Computed values

Q: What does HSE06 hybrid DFT give for Mg2ZnSeS2 in Cmc21?
A: The computed minimum direct energy gap is 3.81 eV.

Task: estimate the HSE06 hybrid DFT result for zinc-blende LiF.
Answer: computed minimum direct energy gap 10.17 eV
As measured, LiF (Fm-3m) has a band gap of 13.6 eV (direct).

Task: estimate the HSE06 hybrid DFT result for orthorhombic Mg2 O4 Pb1 in Pmma.
Answer: computed minimum direct energy gap 1.74 eV

Task: estimate the HSE06 hybrid DFT result for monoclinic Cs3 Sc2 Te6 Tl1 in C2/c.
Answer: computed minimum direct energy gap 1.83 eV, mass per unit volume 4.25 g/cc and energy relative to competing phases 70 meV atom⁻¹

Task: estimate the r2SCAN+U result for manganochromite (MnCr₂O₄).
Answer: computed minimum direct energy gap 2.93 eV
In the lab, it shows a band gap of 2.5 eV (single crystal, 10 K, optical conductivity onset from reflectivity).

Task: estimate the r2SCAN+U result for monoclinic Fe1 O6 Sc2 Y1 in Pc.
Answer: computed minimum direct energy gap 1.43 eV

Q: What does HSE06 hybrid DFT give for LiAl3B6O12(OH)4 in R3m?
A: The computed minimum direct energy gap is 8.83 eV.

Q: What does r2SCAN+U give for trigonal Fe3 Ga1 O9 Sc2 in P-3c1?
A: The computed minimum direct energy gap is 1.88 eV.

Task: estimate the r2SCAN meta-GGA result for monoclinic Ag1 Nb1 O4 Sr1 in Cc.
Answer: computed minimum direct energy gap 0.40 eV

Q: What does HSE06 hybrid DFT give for Mg2Sc3TiS8 in R-3m?
A: The computed minimum direct energy gap is 2.10 eV, the mass per unit volume is 2.73 g/cc and the energy relative to competing phases is -1 meV atom⁻¹.

Task: estimate the r2SCANh result for monoclinic O4 Y2 in C2/m.
Answer: computed minimum direct energy gap 4.44 eV, computed band-gap energy (incl. SOC) 4.06 eV, mass per unit volume 5.40 g/cc and energy relative to competing phases 66 meV atom⁻¹

Task: estimate the r2SCAN+U+rVV10 result for monoclinic Fe1 O6 Sn1 Ti1 in P2₁/c.
Answer: computed minimum direct energy gap 1.18 eV

Task: estimate the r2SCAN meta-GGA result for NaAgCuAuS2 in P2/m.
Answer: computed minimum direct energy gap 0.54 eV

Task: estimate the r2SCAN+rVV10 result for triclinic Al1 O5 W1 in P-1.
Answer: computed minimum direct energy gap 0.59 eV

Q: What does r2SCAN meta-GGA give for monoclinic Na1 O5 Sm1 U1 in P2₁/c (remark: 4f levels left out)?
A: The computed minimum direct energy gap is 2.03 eV.

Task: estimate the HSE06+D3 result for monoclinic Al1 Mo1 Nb1 O7 in P2₁.
Answer: computed minimum direct energy gap 3.78 eV and mass per unit volume 4.84 g/cc

Q: What does HSE06 hybrid DFT give for chalcopyrite ZnSnAs2 in I-42d?
A: The computed minimum direct energy gap is 0.76 eV.
When ZnSnAs2 (I-42d) is measured, the band gap is 0.65 eV.

Q: What does r2SCAN+rVV10 give for triclinic BF₃·HF in P-1?
A: The computed minimum direct energy gap is 9.08 eV.

Q: What does r2SCAN meta-GGA give for monoclinic N5 Pr1 W1 Zn3 in P2₁ (remark: 4f levels left out)?
A: The computed minimum direct energy gap is 2.04 eV.

Task: estimate the HSE06 hybrid DFT result for orthorhombic Na1 Ni1 O4 P1 in Fdd2.
Answer: computed minimum direct energy gap 4.75 eV, mass per unit volume 3.85 g/cc and energy relative to competing phases 62 meV atom⁻¹

Task: estimate the HSE06 hybrid DFT result for monoclinic Fe4 Mn1 O24 Sc3 Y8 in Cc.
Answer: computed minimum direct energy gap 2.94 eV, computed band-gap energy (incl. SOC) 2.90 eV, mass per unit volume 5.41 g/cc and energy relative to competing phases 32 meV atom⁻¹

Task: estimate the r2SCAN+rVV10 result for BiMoSbSe5 in P-1.
Answer: computed minimum direct energy gap 0.80 eV

Task: estimate the r2SCAN+rVV10 result for monoclinic Bi1 La1 S3 in P2₁/m.
Answer: computed minimum direct energy gap 1.61 eV

Q: What does r2SCAN+rVV10 give for monoclinic Mn3 S5 Zr1 in P2/c?
A: The computed minimum direct energy gap is 0.60 eV.

Q: What does HSE06 hybrid DFT give for monoclinic C1 N8 Zr7 in C2/m?
A: The computed minimum direct energy gap is 1.16 eV.

Q: What does HSE06 hybrid DFT give for hexagonal Ac1 As1 in P6₃/mmc?
A: The computed minimum direct energy gap is 0.58 eV.

Task: estimate the r2SCAN+rVV10 result for GaSb3O6 in P63/mcm.
Answer: computed minimum direct energy gap 3.25 eV

Task: estimate the HSE06 hybrid DFT result for VSCl in Cc.
Answer: computed minimum direct energy gap 1.69 eV

Task: estimate the HSE06 hybrid DFT result for tetragonal Be1 Mg1 Te4 Zn2 in I-4.
Answer: computed minimum direct energy gap 2.78 eV

Task: estimate the r2SCAN+U+rVV10 result for monoclinic Bi2 Co1 Ga1 O6 in P2₁/m (no spin).
Answer: computed minimum direct energy gap 2.43 eV

Task: estimate the r2SCAN meta-GGA result for Sr3Cu2O4 in R-3m.
Answer: computed minimum direct energy gap 0.08 eV

Q: What does r2SCAN+U give for orthorhombic Mn3 O10 Si2 in Pnnm?
A: The computed minimum direct energy gap is 1.30 eV.